Computed values

| formula | symmetry | functional | remark | result | measured |
|---|---|---|---|---|---|
| CsCl-type caesium iodide | Pm-3m | GGA-PBE | - | mean electronic relative permittivity 3.194; long-wavelength refractive index (mean over directions) 1.787; birefringence (extraordinary less ordinary index) 0.000 | electronic permittivity 3.02 (290 K), refractive index 1.788 (Tl-activated) |
| cubic potassium hexachlorohafnate(IV) | - | GGA-PBE | - | mean electronic relative permittivity 2.760; long-wavelength refractive index (mean over directions) 1.661; birefringence (extraordinary less ordinary index) 0.000 | - |
| Cs2CdSe2O6 | R-3m | GGA-PBEsol | - | mean electronic relative permittivity 3.442; long-wavelength refractive index (mean over directions) 1.855; birefringence (extraordinary less ordinary index) -0.161 | - |
| Na5LiC6 | Imm2 | r²SCAN | - | mean electronic relative permittivity 2.586; long-wavelength refractive index (mean over directions) 1.608 | - |
| Sn2PtSSe5 | Cm | PBE+D3(BJ) | doubtful | mean electronic relative permittivity 14.27; long-wavelength refractive index (mean over directions) 3.777 | - |
| alpha-gallia | - | GGA-PBE | - | mean electronic relative permittivity 4.487; long-wavelength refractive index (mean over directions) 2.118; birefringence (extraordinary less ordinary index) -0.027 | electronic permittivity 3.69 (α, corundum); Ga2O3 (R-3c): refractive index 2.01 (film, 269 nm, at 633 nm, spectroscopic ellipsometry) |
| Zn2ScInAl2O8 | C2/m | GGA-PBEsol | - | mean electronic relative permittivity 4.092; long-wavelength refractive index (mean over directions) 2.023 | - |
| cubic SrTiO3 | Pm-3m | GGA-PBE | - | mean electronic relative permittivity 6.336; long-wavelength refractive index (mean over directions) 2.517; birefringence (extraordinary less ordinary index) 0.000 | electronic permittivity 6.1 (refractive index squared), refractive index 2.41 (cubic, mean index); SrTiO3 (phase not stated): size of the birefringence 0.0024 (single crystal, fully 18O-substituted, approximate low-temperature maximum, under 1.40 kV/cm along [110], rotating analyzer) |
| ordered AgBr0.25Cl0.75 | Pm-3m | r²SCAN | - | mean electronic relative permittivity 4.692; long-wavelength refractive index (mean over directions) 2.166; birefringence (extraordinary less ordinary index) 0.000 | - |
| B1 aluminium nitride | - | GGA-PBE | - | mean electronic relative permittivity 5.131 | AlN (P63mc): electronic permittivity 4.6 |
| Na2Te (disodium telluride) | I4/mmm | GGA-PBE | - | mean electronic relative permittivity 4.325; long-wavelength refractive index (mean over directions) 2.080; birefringence (extraordinary less ordinary index) -0.001 | - |
| ordered MgGe0.5Si0.5N2 | Pc | GGA-PBEsol | - | mean electronic relative permittivity 4.718 | - |
| MgCdZn2Te4 | Cm | GGA-PBEsol | doubtful | mean electronic relative permittivity 8.024; long-wavelength refractive index (mean over directions) 2.833 | - |
| ordered KAl0.5In0.5Te2 | I-42m | GGA-PBEsol | - | mean electronic relative permittivity 7.361; long-wavelength refractive index (mean over directions) 2.713 | - |
| ordered Cd0.5Mg0.25Zn0.25S0.75Te0.25 | Pm | GGA-PBEsol | doubtful | mean electronic relative permittivity 6.213; long-wavelength refractive index (mean over directions) 2.493 | - |
| Rb2PtCl3Br3 | R3m | r2SCAN+D3(BJ) | - | mean electronic relative permittivity 3.184 | - |